{"formula": "PbGeO3", "sg": "No. 99", "xc": "HSE06", "V/N [Å^3/atom]": 12.9, "measured": "PbGeO3 (R-3): volume = 17.08 Å³/atom (293 K, diffraction)"}
{"formula": "SbO2", "sg": "No. 52", "xc": "r2SCAN+rVV10", "V/N [Å^3/atom]": 13.0, "measured": "volume = 12.77 Å³/atom (diffraction)"}